Co3Pt3Al2 (Fmmm), spins alternating (001) planes | r2SCAN | density of states within about 0.4 eV of the Fermi level 0.553 states/eV per atom | largest spin moment on one atom 1.774 μB
VO2 (I41/amd) | PBEsol | density of states within about 0.4 eV of the Fermi level 0.642 states/eV per atom | spin polarisation near the Fermi level 89.41 % | largest spin moment on one atom 1.048 μB | energy relative to the C2/m structure 48.22 meV/atom
D8₈ Mn5Si3 | PBE | density of states within about 0.4 eV of the Fermi level 0.933 states/eV per atom | spin polarisation near the Fermi level 1.03 % | largest spin moment on one atom 2.678 μB [measured: ordered moment 2.3 μB (for Mn, the largest of the sites' moments)]
RhIr3O8 (Cmmm), +2.25% [001]/[010] shear strain | PBE | density of states within about 0.4 eV of the Fermi level 0.492 states/eV per atom | energy relative to the unstrained cell 1.800 meV/atom | shear stress 2.361 GPa
Ru3MnO8 (C2/m) | PBE | density of states within about 0.4 eV of the Fermi level 0.611 states/eV per atom | spin polarisation near the Fermi level 6.06 % | largest spin moment on one atom 2.281 μB
klockmannite CuSe, at a pressure of 2.5 GPa | optB88-vdW | density of states within about 0.4 eV of the Fermi level 0.379 states/eV per atom
HfMn2 (P63/mmc) | PW91 | density of states within about 0.4 eV of the Fermi level 1.248 states/eV per atom
VSn2NbTe8 (P2/m) | PBE+D3(BJ) | density of states within about 0.4 eV of the Fermi level 0.676 states/eV per atom | spin polarisation near the Fermi level 20.29 % | largest spin moment on one atom 1.722 μB
Hf3Zr4N7 (C2/m), (100)-plane biaxial strain: +3%, cell clamped out of plane | LDA | density of states within about 0.4 eV of the Fermi level 0.323 states/eV per atom | energy relative to the unstrained cell 40.76 meV/atom | mean in-plane stress, positive in tension 17.79 GPa
WZrSi2O8 (Pm), cell parameters taken from WGeSi2O8 | PBE | density of states within about 0.4 eV of the Fermi level 0.198 states/eV per atom
WTiS4 (Imma) | PBEsol | density of states within about 0.4 eV of the Fermi level 0.480 states/eV per atom
CoAg2Al (P3m1), AFM, alternating (10-10) planes | PBE | density of states within about 0.4 eV of the Fermi level 0.709 states/eV per atom | largest spin moment on one atom 0.959 μB | energy relative to the ferromagnetic start 55.18 meV per Co atom
Ta2WCo9 (R3m) | MS2 | density of states within about 0.4 eV of the Fermi level 0.707 states/eV per atom
In5Bi3 (I4/mcm), +1.5% [110] uniaxial strain | r2SCAN | density of states within about 0.4 eV of the Fermi level 0.477 states/eV per atom | energy relative to the unstrained cell 0.383 meV/atom | uniaxial stress, positive in tension 0.235 GPa
Nb2MoN3 (P-6m2), +3% [1-100] uniaxial strain | PBE | density of states within about 0.4 eV of the Fermi level 0.387 states/eV per atom
Mn3ZnC (Pm-3m), spins ferromagnetic | PBE | density of states within about 0.4 eV of the Fermi level 0.879 states/eV per atom | spin polarisation near the Fermi level -22.70 % | largest spin moment on one atom 1.916 μB [measured: Mn3ZnC (Pm-3m): ordered moment 1.3 μB (powder, for Mn, 295 K, neutron diffraction)]
CoPdSi4 (R-3m) | AM05 (remark: doubtful: the average over energy may be far from the value at the Fermi level itself, and can even change the other way) | density of states within about 0.4 eV of the Fermi level 0.233 states/eV per atom
Fe2NO5 (I41/amd) | PBE | density of states within about 0.4 eV of the Fermi level 0.132 states/eV per atom | largest spin moment on one atom 3.773 μB
TiSiGe (C2/m), +1.2% equibiaxial strain in (001) | LDA | density of states within about 0.4 eV of the Fermi level 0.333 states/eV per atom | energy relative to the unstrained cell 3.395 meV/atom | mean in-plane stress, positive in tension 3.016 GPa
Ti2VCN2 (C2/m), -0.5% equibiaxial strain in (100) | LAK | density of states within about 0.4 eV of the Fermi level 0.403 states/eV per atom
Ru2Co2Cu3Al7 (P4mm), at a pressure of 12 GPa | MS2 | density of states within about 0.4 eV of the Fermi level 0.308 states/eV per atom | spin polarisation near the Fermi level 2.24 %
TiV2NbO8 (Cmmm), -1.5% [100] uniaxial strain | PBEsol | density of states within about 0.4 eV of the Fermi level 0.456 states/eV per atom | spin polarisation near the Fermi level 92.00 % | largest spin moment on one atom 1.319 μB
InBiGaAlSb4 (Aem2), -1% equibiaxial strain in (100) | PBEsol | density of states within about 0.4 eV of the Fermi level 0.269 states/eV per atom | energy relative to the unstrained cell 1.305 meV/atom | mean in-plane stress, positive in tension -0.578 GPa
ordered Ta0.5Nb0.5Co2 (R-3m) | AM05 | density of states within about 0.4 eV of the Fermi level 1.466 states/eV per atom | spin polarisation near the Fermi level -2.68 % | largest spin moment on one atom 0.125 μB